When orthorhombic In$_4$Al$_4$AsP$_3$Bi$_4$ [Imm2] is calculated with PBE (remark: doubtful: it includes the strain energy of another functional's geometry), the ΔH$_{mix}$ relative to InAlAsBi (Pmm2) and InAlPBi (Pmm2) is 1.114 meV per atom.

When Si substituting for N in rock-salt InN [Fm-3m] (6.25% Si) is calculated with PBE (remark: doubtful), the N(E) within ~0.4 eV of E$_F$ is 0.193 states/eV per atom.

When monoclinic ZnMg$_3$Se$_3$S [Cm] is calculated with r²SCAN, the volume per atom is 24 Å3/atom.

When Ga incorporated on the Zn sublattice (site 3 of 3) in monoclinic ordered Mg$_{0.5}$Zn$_{0.5}$O [C2] (1/9 substitution) is calculated with LDA, the calculated largest gap near E$_F$ is 1.795 eV and the calculated E$_{gap}$ (HOMO-LUMO) is 0.000 eV. When Mg0.5Zn0.5O (alloy, P63mc) is measured, the band gap is 4.5 eV (film).

We ran PBE on a trigonal CuAl$_2$(10$\bar{1}$0) slab [P$\bar{3}$m1] (5.0 Å thick film) and found that its average distance from each atom to its closest neighbor is 2.452 Å, its extent of the slab's atomic coordinates along the surface normal is 3.601 Å and its min. internuclear distance is 2.444 Å.

When Bi incorporated on the Hf sublattice in a sheet of HfSSe (dopant: Bi, 25%) is calculated with PBEsol (remark: doubtful), the workfunction is 5.9 eV.

When a 3C-GaP(110) slab (15.4 Å thick film) is calculated with PBEsol, the EA is 4.3 eV. Experiment gives it an electron affinity of 3.45 eV (single crystal, (110) face, cleaved surface, approximate preliminary value, photoemission).

When face-centered cubic Ag is calculated with rev-vdW-DF2, the volume per atom is 18 Å3/atom. In experiments on it, the volume is 16.87 Å³/atom (diffraction).

We ran HSE06@PBE on a 2D sheet of monoclinic MoWS$_2$Se$_2$ [Pm] (2L) and found that its VBM depth below vacuum is 5.4 eV.

We ran r²SCAN on a neutral As-on-Ru antisite in marcasite-type RuAs2 [Pnnm] (24-atom cell) and found that its average outward displacement of the defect's nearest neighbors is 0.129 Å and its displacement d$_{max}$ of the most displaced host atom is 0.164 Å.

We ran r²SCAN on the (100) surface of Hf3Ge2 [P4/mbm] (3.5 Å film) and found that its N(E) within ~0.2 eV of E$_F$ is 1.264 states/eV per atom.

We ran PBEsol on the (100) surface of Y2Sc3N5 [C2/m] (14.2 Å film) and found that its surface energy σ is 2.9 J m-2.

We ran HSE06@PBE on the (001) surface of rock-salt CsCl [Fm-3m] (10.3 Å film) and found that its EA is 0.9 eV.

We ran HSE06 on a monoclinic HfO$_2$(010) slab [P2$_1$/c] (10.3 Å thick film) (remark: doubtful: the cell's symmetry or starting geometry may have kept it from a lower structure) and found that its EA is 1.6 eV. Measurements on HfO2 (phase not stated) find an electron affinity of 2.7 eV.

We ran MS2 on a neutral Ge vacancy in Ge3Si3N8 [P-6] (28-atom cell) and found that its total magnetization of the cell is 4 Bohr magnetons and its highest spin magnetic moment among all atomic sites is 0.601 Bohr magnetons.

We ran PBEsol on a neutral O vacancy (site 1 of 8) in Mg2GaAl3O8 [Cm] (28-atom cell) and found that its average outward displacement of the defect's nearest neighbors is -0.009 Å and its displacement d$_{max}$ of the most displaced host atom is 0.187 Å.

We ran LDA on C incorporated on the N sublattice (site 4 of 4) in monoclinic GeSi$_2$N$_4$ [P2$_1$/m] (1/16 substitution) (remark: doubtful) and found that its energy of substitution is 4.3 eV.

We ran RPBE+D3 on a neutral B vacancy in a sheet of BAs (32-atom supercell) (remark: doubtful: the moment doesn't fit the electron count, so bands are partly filled on this k-mesh) and found that its total magnetization of the cell is 1.958 Bohr magnetons and its highest spin magnetic moment among all atomic sites is 0.386 Bohr magnetons.

We ran HSE06@PBE on a hexagonal CaHCl(11$\bar{2}$0) slab [P6$_3$/mmc] (7.7 Å thick film) and found that its VBM depth below vacuum is 5.8 eV.

We ran PET-MAD-S 1.6 (machine-learned potential) on a rhombohedral AgLiF$_2$(10$\bar{1}$0) slab [R$\bar{3}$m] (3.4 Å thick film) and found that its surface energy σ is 0.9 J m-2.

We ran PBE on monoclinic ZnMg$_3$Ge$_4$Te$_{12}$ [Pm] (remark: doubtful: it includes the strain energy of another functional's geometry) and found that its ΔH$_{mix}$ relative to MgGeTe$_3$ (Pm) and ZnGeTe$_3$ (Pm) is -2.266 meV per atom.

When a sheet of BiSb3Se2S2Te2 is calculated with PET-OMat-S (machine-learned potential), the ΔE$_{mix}$ vs. isostructural 2D BiSb$_3$Se$_4$Te$_2$ and 2D BiSb$_3$S$_4$Te$_2$ is 4.714 meV per atom.

We ran PW91 on a beta-Ge$_3$N$_4$(0001) slab (6.2 Å thick film) and found that its EA is 5.0 eV.

When a thin (110)-oriented layer of ZnNi (≈8-Å-thick layer) is calculated with PBE, the workfunction is 4.5 eV.